orthorhombic perchlorate of potash; HSE06; V/N: 15.8 Å3/atom [expt.: volume 14.80 Å³/atom (120 K, diffraction)]
RbGeI3 (Pnma); r²SCAN+rVV10; V/N: 38.0 Å3/atom [expt.: RbGeI3 (Pm-3m): volume 43.07 Å³/atom (diffraction)]